Calculated properties

At the HISS level, Ta2SrO6 [Pbam] shows a volume of 13.2 Å³ per atom. In experiments on Ta2SrO6 (Pnma), the volume is 13.12 Å³/atom (diffraction).
At the MS0 level, IrSb2 [Fm-3m] shows a volume of 21.9 Å³ per atom.